Calculations on AgCuAl in I4mm, #107 with LDA yield a volume of 14 Å3/atom.

With r²SCAN, we obtain for Au2MgSiO4 in C2/m, #12 a harmonic average of the effective mass of holes over crystal directions of 0.475 m_0.

Calculations on TiTa2Cr in P4/mmm with GGA-PBEsol yield a volume of 16 Å3/atom.

With PET-OMAD-S (machine-learned potential), we obtain for antiperovskite Na3SeH a volume of 18 Å3/atom.

Calculations on WMo3S6Te2 in P3m1 with optB86b-vdW (remark: doubtful: it includes the strain energy of another functional's geometry) yield a formation enthalpy of -0.8 eV per atom.

With r²SCAN, we obtain for W3Mo5 in P4mm a calculated density of 13.61 g/cm³, a ⟨dNN⟩ of 2.732 angstrom, a lattice parameter a of 3.157 angstrom, a c of 12.63 angstrom and an average distance from the W site to the atoms in its nearest-neighbour shell of 2.877 angstrom.

Calculations on NiCu2 in P-3m1, #164 (+0.75% [11-20] uniaxial strain) with r²SCAN yield a volume of 11 Å3/atom.

Calculations on RbCrF6 in R-3 with TASK yield a maximum spin magnetic moment on a single atom of 1.189 μB.

With r²SCAN, we obtain for WAu3 in Pmmm a minimum optical phonon frequency ω_min at the Γ point (imaginary modes negative) of 49.71 cm⁻¹.

Calculations on Rb3YI6 in R-3, #148 with r²SCAN yield a formation enthalpy of -1.8 eV per atom.

With HSE, we obtain for NiPtAg2O4 in P2/m, #10 (-1.5% [010] uniaxial strain) a calculated smallest direct gap of 2.178 eV, a strain-induced change in total energy of 2.267 meV atom⁻¹ and a σ (uniaxial, tension positive) of -3.758 GPa.

Calculations on wolframite-type magnesium tungstate in P2/c, #13 (+2% (001) biaxial strain) with HSE (remark: without LO-TO splitting) yield a highest phonon wavenumber at q = 0 (without LO–TO splitting) of 926 cm⁻¹. Measurements on unstrained MgWO4 (wolframite, P2/c) find a highest zone-centre phonon of 916.8 cm⁻¹ (298 K, highest Raman-active mode, Ag; infrared modes not listed, Raman spectroscopy).

With LDA, we obtain for α-lead dioxide in Pbcn, #60 (+0.5% [100] uniaxial strain) a volume of 13 Å3/atom. When unstrained PbO2 (Pbcn) is measured, the volume is 13.49 Å³/atom (diffraction).

Calculations on ordered In0.25Ga0.75N in P-4m2, #115 (+2.25% [100] uniaxial strain) with r²SCAN yield a calculated smallest direct gap of 1.145 eV. Measurements on In0.25Ga0.75N (alloy, wurtzite, P63mc) find a band gap of 2.71 eV (film, spectroscopic ellipsometry).

Calculations on ordered Zr0.5Ti0.5Se2 in P2/m, #10 with r2SCAN+rVV10 yield a formation enthalpy of -1.4 eV per atom.

Calculations on HfTiN2O in I4mm (-1.6% biaxial strain in the (110) plane) with HSE12 yield a calculated smallest direct gap of 2.683 eV.

Calculations on Co5Pt in Cmmm with SevenNet-0 (machine-learned potential) yield a volume of 12 Å3/atom.

Calculations on InGaAl2P4 in Amm2 (-0.5% biaxial strain in the (001) plane) with HSEsol yield a calculated Eg of 2.0 eV.

With GGA-PBEsol, we obtain for BaPdF6 (barium hexafluoropalladate) in Fm-3m, #225 a minimum optical phonon frequency ω_min at the Γ point (imaginary modes negative) of -26.98 cm⁻¹, a ⟨ε∞⟩ of 2.334, a long-wavelength refractive index n∞ averaged over polarisation directions of 1.528 and a signed birefringence (nε − nω) of 0.000.

Calculations on Li2O (lithium oxide) in Fm-3m, #225 (+4.5% [001] uniaxial strain) with r²SCAN yield a minimum optical phonon frequency ω_min at the Γ point (imaginary modes negative) of 425.4 cm⁻¹, a ⟨ε∞⟩ of 2.746, a long-wavelength refractive index n∞ averaged over polarisation directions of 1.657 and a signed birefringence (nε − nω) of -0.002. In experiments on unstrained Li2O (Fm-3m), the electronic permittivity is 2.68 (infrared reflectivity) and the refractive index is 1.644 (at 589.3 nm, 293 K).

Calculations on LaCu2Al in P63/mmc, #194 with HSE yield a formation enthalpy of -0.3 eV per atom.

With r²SCAN, we obtain for ordered In0.75Al0.25N in R3m, #160 a formation enthalpy of -0.4 eV per atom.

With r2SCAN+D3(BJ)-ATM, we obtain for Mg4SnGeO8 in F-43m a minimum optical phonon frequency ω_min at the Γ point (imaginary modes negative) of 164.5 cm⁻¹, a ⟨ε∞⟩ of 3.314, a long-wavelength refractive index n∞ averaged over polarisation directions of 1.820 and a signed birefringence (nε − nω) of 0.000.

Calculations on hcp lithium metal with PET-OMAD-S (machine-learned potential) yield a G_VRH of 4.49 GPa, a Young's modulus E in the Hill approximation of 12.07 GPa, a C11 of 18.71 GPa, a C12 of 13.20 GPa, a C13 of 6.33 GPa and a C33 of 26.61 GPa. Measurements on Li (bcc, Im-3m) find a Young's modulus of 11 GPa (298 K). Measurements on Li (phase not stated) find a shear modulus of 4.24 GPa (83 K).